We ran DFT-PBEsol on a 2D slab of Se<sub>2</sub>Te<sub>2</sub>TiV (in-plane ε<sub>xx</sub> = ε<sub>yy</sub> = -1%) (remark: doubtful) and found that its electron work function is 4.65 eV.

Measurements on CdGa2Se4 (I-4) find a highest zone-centre phonon of 257 cm⁻¹ (single crystal, room-temperature Raman). We ran DFT-PBE on defect chalcopyrite cadmium selenogallate (space group I-4, tetragonal) (remark: without LO-TO splitting) and found that its maximum zone-center phonon frequency (no LO-TO splitting) is 239 1/cm.

When ordered Mg<sub>0.5</sub>Zn<sub>0.5</sub>O (space group C2/m, monoclinic) (under an applied pressure of 7.5 GPa) is calculated with DFT-r2SCAN, the distance from Zn to its farthest first-shell neighbor is 2.109 Å and the volumetric change is -3.795 %.

In the lab, CaZrO3 (Pnma) shows a formation enthalpy of -1776 kJ/mol (powder, 298.15 K, hydrofluoric acid solution calorimetry). When calcium zirconium oxide (space group I4/mcm, tetragonal) is calculated with MACE-MPA-0+D3(BJ) (machine-learned potential), the formation energy is -3.43 eV atom⁻¹.

When P<sub>2</sub>S<sub>3</sub>Ti<sub>3</sub> (space group P-62m, hexagonal) is calculated with PET-OMAD-S (machine-learned potential), the formation energy is -1.01 eV atom⁻¹.

When C<sub>2</sub>SiTaTi<sub>2</sub> (space group P3m1, trigonal) is calculated with DFT-PBEsol, the volume per atom is 12.0 Å3/atom.

When AgAl<sub>4</sub>Ni<sub>2</sub>Ru (space group R-3m, rhombohedral) is calculated with SCAN (remark: doubtful: it includes the strain energy of another functional's geometry), the formation energy is -0.61 eV atom⁻¹.

When magnesium tin nitride (space group P3m1, trigonal) is calculated with RPBE (remark: without LO-TO splitting), the maximum zone-center phonon frequency (no LO-TO splitting) is 623 1/cm.